Calculated properties

TiGeO₄ (space group F-43m, no. 216) by HSE06 hybrid DFT => calculated lowest direct band-gap energy E_dir 5.939 eV
ScVW (space group Imma, no. 74) by DFT (PBE) => near-EF spin polarization -12.44 %, largest local magnetic moment (spin contribution) 0.512 μ_B
FeNiB₂ (space group I-4m2, no. 119) by DFT (PBE) => net spin moment 0.27 μB per atom
Bi₅SbSeTe₈, 2D sheet, +1% in-plane biaxial strain by r2SCAN meta-GGA => mean NN distance 3.074 Å, out-of-plane distance between the outermost atoms 7.441 Å, smallest first-neighbour distance of bismuth 3.057 Å, longest Bi–X distance (X = first-shell neighbor) 3.258 Å
La₂BiAl₃O₉ (space group Cmmm, no. 65) by SevenNet-0 (machine-learned potential) => volume per atom 11.0 A^3/atom
wurtzite AlAs by GFN1-xTB (tight binding) (remark: without LO-TO splitting) => highest Γ-point phonon frequency 343 1/cm [experimental value: AlAs (zinc blende, F-43m): highest zone-centre phonon = 363 cm⁻¹ (Raman)]
LuOBiS₂ (space group P4/nmm, no. 129) by r²SCAN+D3(BJ) => G_Hill 31.27 GPa, E_Hill 82.23 GPa, second-order elastic constant C11 165.6 GPa, second-order elastic constant C12 65.77 GPa, second-order elastic constant C13 36.37 GPa, second-order elastic constant C33 94.52 GPa
MgGeN₂ (space group R3m, no. 160) by DFT (PBEsol) (remark: without LO-TO splitting) => highest Γ-point phonon frequency 820 1/cm